DFT results

Zn<sub>6</sub>S<sub>2</sub>Se<sub>3</sub>Te (Pm), Cl substituting for Se (site 3 of 3), site fraction 1/6
functional: GGA-PBEsol
substitution energy E<sub>sub</sub>: 1.12 eV

InGa3Al2Sb6 (P3m1), neutral Sb vacancy (site 5 of 6), 36-atom cell
functional: SCAN
computed energy separation between the highest filled and lowest empty states: 0.000 eV

Ni<sub>3</sub>Fe<sub>2</sub>(10-11) surface (R-3m), t<sub>film</sub> = 4.3 Å
functional: EAM (force field)
specific surface energy: 1.86 J m-2

GaIn<sub>2</sub>P<sub>3</sub>(1 0 0) surface (I-4m2), t<sub>film</sub> = 6.1 Å
functional: HSE06@PBE
computed lowest direct band-gap energy E<sub>dir</sub>: 1.539 eV

SnS<sub>2</sub>(0 0 1) surface (Fd-3m), t<sub>film</sub> = 5.3 Å
functional: PW91
remark: doubtful: it includes the strain energy of another functional's geometry
specific surface energy: 0.28 J m-2

PtF4 (Fdd2), (100) surface, 7.0 Å film
functional: PET-OMat-S+D3(BJ) (machine-learned potential)
specific surface energy: 0.91 J m-2

α-ThSi2-type LaSi<sub>2</sub>(1 0 0) surface (I4<sub>1</sub>/amd), t<sub>film</sub> = 10.7 Å
functional: DFT-LDA
electronic DOS in a window of about ±0.2 eV centered on the Fermi energy: 0.535 states/eV per atom

ScMg<sub>3</sub> (Imm2)
functional: MACE-MPA-0 (machine-learned potential)
atomic volume: 23.4 A^3/atom

AlNi, (110) film, thickness ~12 Å, Cu replacing the outermost Al atoms
functional: GGA-PBE
work function φ: 4.76 eV

rock-salt AgF
functional: GGA-PBEsol
remark: doubtful
electronic DOS in a window of about ±0.4 eV centered on the Fermi energy: 0.182 states/eV per atom

HfCdO<sub>3</sub> (R3c), neutral Cd vacancy defect, relative to the pure elements, supercell of 70 atoms
functional: GGA-PBEsol
energy of formation: 5.00 eV

ordered HfTa<sub>0.5</sub>Nb<sub>0.5</sub>C<sub>2</sub> (C2/m)
functional: optB86b-vdW
electronic DOS in a window of about ±0.4 eV centered on the Fermi energy: 0.295 states/eV per atom

Si<sub>6</sub>Ge<sub>5</sub>Sn (P1), neutral Si vacancy defect (site 3 of 6), relative to the pure elements, supercell of 24 atoms
functional: MACE-MPA-0 (machine-learned potential)
energy of formation: 1.27 eV

Ga2AlN3 (P63mc)
functional: GGA-PBE
computed largest gap near E<sub>F</sub>: 2.325 eV
computed energy separation between the highest filled and lowest empty states: 2.325 eV
expt.: Ga2AlN3 (alloy, P63mc): band gap = 4.09 eV (film, photoluminescence peak)

ordered Mg<sub>0.5</sub>Cd<sub>0.5</sub>S(11-20) surface (R3m), t<sub>film</sub> = 8.1 Å
functional: vdW-DF
ionization energy: 6.19 eV

GeSi2N4 (P21/m), (010) surface, 7.4 Å film
functional: PET-OMAD-S (machine-learned potential)
specific surface energy: 2.55 J m-2

Sr<sub>2</sub>Li<sub>2</sub>CTe (Pmn2<sub>1</sub>)
functional: MACE-MPA-0 (machine-learned potential)
remark: doubtful: it relaxed to a cell whose proportions differ from the given one's by over 8%
atomic volume: 23.7 A^3/atom

Rb<sub>2</sub>SiF<sub>6</sub> (Fm-3m)
functional: r²SCAN
atomic volume: 16.4 A^3/atom

Cu<sub>2</sub>Co(0 0 1) surface (I4/mmm), t<sub>film</sub> = 11.2 Å
functional: GGA-PBE
net spin moment: 0.55 μB/atom

ZB InP(1 1 0) surface, t<sub>film</sub> = 12.5 Å
functional: PBEsol+D3(BJ)
remark: doubtful: it includes the strain energy of another functional's geometry
specific surface energy: 0.94 J m-2
expt.: surface energy = 0.86 J/m² ((110) face, fracture surface energy)

NbTiCN (P-1), neutral Ti vacancy defect, 32-atom simulation cell
functional: r2SCAN+D3(BJ)-ATM
electronic DOS in a window of about ±0.4 eV centered on the Fermi energy: 0.298 states/eV per atom

FeCo2 (I4/mmm), (001) surface, 5.3 Å film
functional: GGA-PBEsol
electronic DOS in a window of about ±0.2 eV centered on the Fermi energy: 1.292 states/eV per atom
spin polarization ratio near the Fermi energy: -68.83 %
maximum local spin moment: 2.471 μ_B

MgZn3S2Se2 (P3m1), (11-20) surface, 10.0 Å film
functional: GGA-PBE
ionization energy: 5.86 eV

PdAs<sub>2</sub>(0 0 1) surface (C2/c), t<sub>film</sub> = 10.6 Å
functional: DFT-LDA
computed bandgap: 0.00 eV

Ti<sub>2</sub>ZrN<sub>3</sub> (P-3m1), neutral Zr-on-Ti antisite, 24-atom simulation cell
functional: r2SCAN+rVV10
electronic DOS in a window of about ±0.4 eV centered on the Fermi energy: 0.361 states/eV per atom

ordered MgSe<sub>0.5</sub>S<sub>0.5</sub> (Cm)
functional: GGA-PBEsol
average distance from Se to its 4 nearest neighbors: 2.566 Å
average distance from S to its 4 nearest neighbors: 2.452 Å

ordered Si<sub>0.5</sub>Ge<sub>0.5</sub> (P2<sub>1</sub>), neutral interstitial H atom, 32-site supercell, μ_Ge at the Ge-rich limit
functional: r²SCAN
remark: doubtful
energy of formation: 1.64 eV

Ga2AlNP2 (Cm), (010) surface, 7.3 Å film
functional: GGA-PBE
ionization energy: 5.53 eV

MnNbGe<sub>4</sub>, (100) film, thickness ≈ 8 Å, indexed as {001} in the underlying tetragonal cell
functional: WC
net spin moment: 0.34 μB/atom

ordered TiGa<sub>0.5</sub>Al<sub>0.5</sub> (Pmmm)
functional: GGA-PBEsol
electronic DOS in a window of about ±0.4 eV centered on the Fermi energy: 0.825 states/eV per atom

gamma-ZrH(1 0 1) surface (P4<sub>2</sub>/mmc), t<sub>film</sub> = 5.4 Å
functional: GGA-PBEsol
work function φ: 3.96 eV

AlSi<sub>2</sub>TaO<sub>8</sub> (I-4m2), neutral Si vacancy defect (site 2 of 2), relative to the pure elements, supercell of 24 atoms
functional: LAK
remark: doubtful: it includes the strain energy of another functional's geometry
energy of formation: 11.69 eV